Calculations on the (100) facet of Ge5Si in P21 (hydrogen-terminated film, 11.8 Å thick) with BLYP yield a theoretical band gap of 1.05 eV.
With r²SCAN+SOC, we obtain for BaAg2Bi2 in P4/nmm a theoretical band gap of 0.00 eV.
Calculations on Cs2MnBr6 in Fm-3m with HSE06 yield a theoretical band gap of 1.23 eV.
With HSE06, we obtain for the (100) facet of NaAg4Cl5 in I4/mmm (7.7 Å slab) a theoretical band gap of 2.92 eV.
With PBEsol, we obtain for the (100) facet of ZrIrAs in Imm2 (4.1 Å slab) a theoretical band gap of 0.00 eV.
With LAK, we obtain for AlCl3 (aluminum trichloride) in R-3 a theoretical band gap of 6.31 eV.
Calculations on a (001) film of Fe3Co4 (about 10 Å thick ({100} on the underlying cubic axes), with Ni for the outermost Co) with HISS yield a theoretical band gap of 0.00 eV.
With HSE06, we obtain for the (010) facet of Rh4NiZn in C2/m (11.8 Å slab) a theoretical band gap of 0.00 eV.
Calculations on HfTiNbSn in P4mm with HSE06 yield a theoretical band gap of 0.00 eV.
Calculations on HfCrN in P4/nmm with r²SCAN yield a theoretical band gap of 0.00 eV.
With HISS, we obtain for the (110) facet of Sr4Mg3Ag in P4/mmm (11.4 Å slab) a theoretical band gap of 0.00 eV.
Calculations on Co4PdNi in P-6m2 with HSE06 yield a theoretical band gap of 0.00 eV.
With B3PW91, we obtain for ordered LaIn0.5Ga0.5O3 in P21/c a theoretical band gap of 5.21 eV.
With HSE12s, we obtain for SrMg2P2 in P-3m1 a theoretical band gap of 2.06 eV.
With AM05, we obtain for the (101) facet of RhPd5 in P4/mmm (5.3 Å slab) a theoretical band gap of 0.00 eV.
With HSE06, we obtain for MgAlGaTe4 in C2 a theoretical band gap of 2.31 eV.
With PBEsol, we obtain for the (100) facet of IrPd2Zn5 in I4/mmm (5.8 Å slab) a theoretical band gap of 0.00 eV.
Calculations on a (101) thin film of La3Ta2N6 (ca. 12 Å thick, outermost tantalum exchanged for chromium) with r²SCAN yield a theoretical band gap of 0.00 eV.
Calculations on the (010) facet of InBi (indium monobismuthide) in Pmmn (11.3 Å slab) with LDA yield a theoretical band gap of 0.00 eV.
Calculations on ordered MoS1.5Te0.5 in Cm with HSE06+D3 yield a theoretical band gap of 1.33 eV.
With HISS, we obtain for BaTiO3 (barium titanium oxide) in C2/c a theoretical band gap of 6.67 eV. In experiments on BaTiO3 (tetragonal, P4mm), the band gap is 3.3 eV.
With OFR2, we obtain for Sc2Ag3 in I4/mmm a theoretical band gap of 0.00 eV.
With GW (G0W0 from r²SCAN), we obtain for a (010) film of Li2TlCl3 (about 8 Å thick (on the ordered crystal's own axes), with Rb for the outermost Tl) (remark: doubtful) a theoretical band gap of 7.25 eV.
Calculations on YAl2InN4 in P2/m with evGW0@PBEsol yield a theoretical band gap of 2.37 eV.
With HSE06, we obtain for the (11-20) facet of Hf2TiNbN4 in R3m (7.8 Å slab) a theoretical band gap of 0.00 eV.
Calculations on Mg2LaAs2 in P-3m1 with MS0 yield a theoretical band gap of 0.00 eV.
Calculations on NbRu3 in I4/mmm with PBEsol yield a theoretical band gap of 0.00 eV. In experiments on NbRu3 (phase not stated), the band gap is 0 eV (a metal, no gap).
Calculations on the (110) facet of ordered Si0.5Sn0.5 in I213 (hydrogen-terminated film, 10.1 Å thick) with HSE06 yield a theoretical band gap of 0.51 eV.
With HSE06+D3(BJ), we obtain for HfVS2Se2 in Cm a theoretical band gap of 0.00 eV.
Calculations on La4SbSe2S in Imma with HISS yield a theoretical band gap of 0.00 eV.
With HSE12s, we obtain for Hf2TiCrC4 in C2/m a theoretical band gap of 0.00 eV.
With HISS, we obtain for ordered HfS1.2Se0.8 in C2/m a theoretical band gap of 1.88 eV. Experiment gives HfS1.2Se0.8 (alloy, CdI2-type layered hexagonal, P-3m1) a band gap of 1.66 eV (300 K, optical absorption).